[r2SCAN+U] BaLaF5 (P63/mmc): computed least direct gap = 6.09 eV
[r2SCAN+rVV10] tetragonal K4LiMg2GaAs4 (I-42m, no. 121): bulk modulus = 30 GPa
[r2SCAN+rVV10] RbTaNb2O8 (P1): volume = 12 Å³/atom
[the study of doping limits (r2SCAN, against HSE06's band edges)] orthorhombic ZnBeSe2 (Pmc21, no. 26): p-type doping limit above the valence-band top = -0.79 eV, n-type doping limit below the conduction-band bottom = 0.95 eV
[r2SCAN, with faces that a learned potential relaxed and DFT didn't] cubic Mg6B14O25(PO4)Cl (F23, no. 196): formation energy of a 5 nm particle, from slabs that a learned potential relaxed and DFT didn't = -2.609 eV per atom
[r²SCAN] RbAlTaO3F3 (I212121): computed band gap = 5.0 eV
[HSE06+D3] trigonal gold(I) iodide (AuI) (P3221, no. 154): energy of formation = 0.1 eV/atom; vs measured: AuI (P42/ncm): formation enthalpy = 0 eV/atom (powder, 298.15 K, evaluated thermochemical table)
[r2SCAN+rVV10] B-niobium pentoxide(111) surface (C2/c, no. 15): ionization energy = 7.7 eV; vs measured: Nb2O5 (phase not stated): ionisation energy = 7.79 eV
[r2SCAN+rVV10] tetragonal MgBeTe2 (I-42d, no. 122): volume = 28 Å³/atom
[r2SCAN+rVV10] LiMg2InTe4 (Pmn21), (010) surface: surface energy = 0.4 J/m2
[HSE06] Mg7CdO8 (P4/mmm): energy of formation = -2.5 eV/atom
[r²SCAN] CoRuAlSi (P4mm): density = 7.53 g/cm³, energy above competing phases = 15 meV/atom, cohesive energy = 5.45 eV/atom, states at Fermi level = 0.19 per eV per atom